Rh4CoGa5 [P4/mmm, no. 123], (110) surface plane, 6.3 Å film
functional: r2SCAN meta-GGA
remark: doubtful
maximum local spin moment: 1.156 μ_B

rhombohedral KNbO3 [R3m], In substituting for Nb, 1 in 7
functional: AM05
maximum local spin moment: 0.138 μ_B

ScIn2CrO6 [R3, no. 146]
functional: r²SCAN+rVV10
maximum local spin moment: 2.585 μ_B

rhombohedral perovskite LaAlO3, point defect Ta_Al, 1 in 8
functional: mBEEF
remark: doubtful: differences from other cells or methods may come from unequal k-meshes, smearings or other settings
maximum local spin moment: 1.009 μ_B

BaFe2P2O8 [R-3, no. 148]
functional: HSE06 hybrid DFT
maximum local spin moment: 3.687 μ_B
experimental value: ordered moment = 5 μB (for Fe, powder neutron diffraction)

Ca2CrNbO6 [P2_1/c, no. 14], (010) surface plane, 8.2 Å film
functional: DFT (PBEsol)
remark: not the ground state
maximum local spin moment: 2.390 μ_B

Ba2LaRhO6 [Fm-3m, no. 225]
functional: HSE06 hybrid DFT
maximum local spin moment: 1.195 μ_B

Ba2F2BrI [P4mm], S substituting for Br, 1 in 4
functional: HSE06 hybrid DFT
remark: doubtful: two programs disagree under PBEsol
maximum local spin moment: 0.858 μ_B